[rVV10] rhombohedral GeSbTe₃ in R3m, rhombohedral, -2.4% axial strain in the [1-100] direction: average DOS within approximately ±0.2 eV of the Fermi level = 0.583 states/eV per atom, strain energy E_s = 1.587 meV atom⁻¹, uniaxial stress σ (positive in tension) = -0.526 GPa
[PET-OMat-S (machine-learned potential)] PdPtNi2Ge2 in P4mm: mean atomic volume = 13.9 Å3/atom
[DFT-r2SCAN] Ta2Nb2CN in Pm: ΔH_f = -0.82 eV/atom
[DFT-r2SCAN] tetragonal TiNb₃ in P4/mmm, tetragonal: lattice parameter a = 4.646 Å, c-axis lattice parameter = 3.280 Å, density = 7.657 g/cm3, average nearest-neighbor distance ⟨d_NN⟩ = 2.844 Å
[PET-OMat-S (machine-learned potential)] hexagonal TaNi₆Ga in P-6m2, hexagonal (remark: without LO-TO splitting): highest Γ-point phonon frequency = 274 cm⁻¹
[MS-B86bl] tetragonal Mg₄RhAg in P4/mmm, tetragonal, under an applied pressure of 1.5 GPa: average DOS within approximately ±0.2 eV of the Fermi level = 0.275 states/eV per atom
[GAM] tetragonal CaPdAuAg in I-4m2, tetragonal: average DOS within approximately ±0.2 eV of the Fermi level = 0.283 states/eV per atom, Fermi velocity averaged over the Fermi surface = 8.723 10⁵ m/s, direction-averaged ω_p = 5.583 eV, unscreened plasma energy in the basal plane = 5.385 eV, intraband plasma frequency ω_p (E ∥ c) = 5.960 eV, mean ρ_0 × λ over crystal directions = 14.33 10⁻¹⁶ Ω m²
[WC] tetragonal La₂Cr₂O₃S₂ in I4/mmm, tetragonal (remark: not the ground state): average DOS within approximately ±0.2 eV of the Fermi level = 0.345 states/eV per atom, spin polarization near E_F = 75.99 %, maximum local spin moment = 3.507 μ_B
[PET-OMat-S (machine-learned potential)] tetragonal BaRhIrAl₂ in I-4m2, tetragonal: polycrystalline shear modulus in the Voigt-Reuss-Hill approximation = 39.33 GPa, E_Hill = 96.75 GPa, c11 = 142.4 GPa, c12 = 53.83 GPa, c13 = 31.53 GPa, c33 = 66.40 GPa
[PET-MAD-S 1.6+D3(BJ) (machine-learned potential)] monoclinic Sb₄Se₄Br₃Cl in Cm, monoclinic (remark: without LO-TO splitting): highest Γ-point phonon frequency = 222 cm⁻¹
[PET-OMat-S (machine-learned potential)] orthorhombic Ca₂VO₃ in Immm, orthorhombic, -0.8% axial strain in the [010] direction: mean atomic volume = 12.8 Å3/atom
[PET-MAD-S 1.6 (machine-learned potential)] trigonal In₄Al₂N₅P in P3m1, trigonal: lowest zone-centre optic mode frequency (negative when imaginary) = 45.27 cm⁻¹
[DFT-PBEsol] rhombohedral GaAl₃P₂Sb₂ in R3m, rhombohedral: mean atomic volume = 24.5 Å3/atom
[DFT (LDA)] rhombohedral MgCd₄Se₅ in R3m, rhombohedral: mean atomic volume = 27.2 Å3/atom
[DFT-PBEsol] CaGaAlS4 in P4/nbm (remark: without LO-TO splitting): highest Γ-point phonon frequency = 487 cm⁻¹
[GAM] hexagonal RbBaSb in P6₃/mmc, hexagonal: polycrystalline shear modulus in the Voigt-Reuss-Hill approximation = 10.21 GPa, E_Hill = 25.65 GPa, c11 = 31.14 GPa, c12 = 15.53 GPa, c13 = 10.20 GPa, c33 = 25.41 GPa
[DFT-PBEsol] m-HfO₂, under +2.25% shear between [001] and [010] (remark: without LO-TO splitting): highest Γ-point phonon frequency = 757 cm⁻¹; vs observed: unstrained HfO2 (P21/c): highest zone-centre phonon 773 cm⁻¹ (Raman scattering)
[B3PW91] orthorhombic La₄O₄TeS in Cmmm, orthorhombic, ε_biax = +1.6% in the (100) plane: calculated VBM–CBM gap = 3.62 eV
[DFT-PBEsol] monoclinic Ba₂GeS₂Se₂ in P2₁/m, monoclinic: hole effective mass (harmonic mean over directions) = 0.553 m_e, polycrystalline shear modulus in the Voigt-Reuss-Hill approximation = 16.66 GPa, E_Hill = 42.62 GPa, Γ-point frequency of the computational cell's topmost phonon branch = 388.9 cm⁻¹, Poisson's ratio (Voigt–Reuss–Hill average) = 0.279, longitudinal sound velocity v_l (polycrystalline) = 3.371 km/s
[PET-MAD-S 1.6 (machine-learned potential)] rhombohedral AlB₃As₄ in R3m, rhombohedral, under an applied pressure of 5 GPa: mean atomic volume = 15.1 Å3/atom
[PET-OMat-S (machine-learned potential)] tetragonal BaCrNiAs₂ in I-4m2, tetragonal, ε_biax = +2.4% in the (100) plane: mean atomic volume = 21.7 Å3/atom
[MS-PBEl] TiCu3 in Fm-3m, on the lattice of VCu3: average DOS within approximately ±0.2 eV of the Fermi level = 0.641 states/eV per atom, Fermi velocity averaged over the Fermi surface = 3.687 10⁵ m/s
[SevenNet-l3i5 (machine-learned potential)] Sr3Lu2Ag2O5Se2 in I4/mmm: c44 = 27.73 GPa, Poisson's ratio (Voigt–Reuss–Hill average) = 0.308, longitudinal sound velocity v_l (polycrystalline) = 4.228 km/s, aggregate shear-wave velocity V_S = 2.225 km/s, Debye temperature derived from elastic moduli = 279.8 K
[DFT-PBEsol] KAuTe in P63/mmc (remark: doubtful): c-axis lattice parameter = 9.770 Å; vs observed: a = 4.646, c = 9.744 Å (diffraction)
[rigid-ion Morse (force field)] Al2O3 in R3m, +3% biaxial strain in the (0001) plane, other dimensions held: strain energy E_s = 29.33 meV atom⁻¹, average in-plane stress (tensile positive) = 16.57 GPa
[SCAN+rVV10] orthorhombic RbH₂I in Pmmn, orthorhombic: average electron effective mass = 1.03 m_e
[vdW-DF] tetragonal MgGeN₂ in I-42d, tetragonal: ΔH_f = -0.66 eV/atom
[mBJ] rhombohedral Mg₂Zn₃O₅ in R3m, rhombohedral: calculated lowest direct bandgap = 3.143 eV; vs observed: Zn0.6Mg0.4O (alloy, wurtzite, P63mc): optical gap 4.35 eV (film, 298 K, direct-gap plot, excitonic edge, barrier layer, optical transmittance)
[MN15-L] KNaZn2P2 in P-3m1: hole effective mass (harmonic mean over directions) = 0.259 m_e
[GFN1-xTB (tight binding)] eta-Ti3N2 in R-3m, at 15 GPa: lowest zone-centre optic mode frequency (negative when imaginary) = 160.9 cm⁻¹
[SCAN] cubic V₃Pb in Pm-3n, cubic, in the V₃Pt lattice: average DOS within approximately ±0.2 eV of the Fermi level = 1.125 states/eV per atom
[GFN1-xTB (tight binding)] zinc-blende BAs, -1% axial strain in the [001] direction: strain energy E_s = 1.007 meV atom⁻¹, uniaxial stress σ (positive in tension) = -2.452 GPa